Calculated properties

CsK2Bi in #225 by HSE06 with spin-orbit coupling -> calculated band-gap energy 0.57 eV
Bi2AuO2I3 in #67 by r²SCAN+rVV10 -> heat of formation -0.82 eV/atom
Sr2FeSbO6 in P21/c by r²SCAN+U -> mass per unit volume 5.97 g cm⁻³, energy above the convex hull of competing phases -41 meV/atom
LaBiCu2S4 in #4 by r²SCAN -> mass per unit volume 6.01 g cm⁻³, cohesive energy per atom 4.23 eV/atom
VBO3 in #15 by GGA-PBE -> maximum atomic magnetic moment μ_max 1.41 μ_B, magnetization 0.00 T, energy by which FM order is favored over the best competing order -2.8 meV per magnetic atom; vs experimental value: VBO3 (R-3c): net moment = 0.362 μB/atom (from static magnetisation)
Pb7Th3Si6O25 in #1 by DD-r²SCANH with spin-orbit coupling -> calculated band-gap energy 4.79 eV
CeZnF6 in #225 by r²SCAN+U -> shear modulus of elasticity 27.4 GPa, elastic modulus 73.8 GPa
ThNi2Pt3 in #44 by r²SCAN -> maximum atomic magnetic moment μ_max 0.61 μ_B, magnetization 0.00 T, magnitude of the spin polarisation P at the Fermi energy 0.0 %, energy by which FM order is favored over the best competing order -7 meV per magnetic atom
Fe3GaAs in #187 by r²SCAN -> cell volume per atom 14.0 Å3/atom
Zr(IO3)4 in #85 by HSE -> calculated band gap in the presence of spin-orbit coupling 4.73 eV
TlAg3Te2 in #12 by GGA-PBE -> cell volume per atom 28.4 Å3/atom
Mn10Al11Si9 in P4, double counting: fixed, kelvin: 600 by PBEsol+DMFT at 600 K with a fixed double counting -> minimum of the magnetic-ion character at the VBM and at the CBM (DMFT, 0 if gapless or if the gap is set by a wide band) 0.0 %, site-averaged persistent magnetic moment μ_Mn in DMFT 0.2 μ_B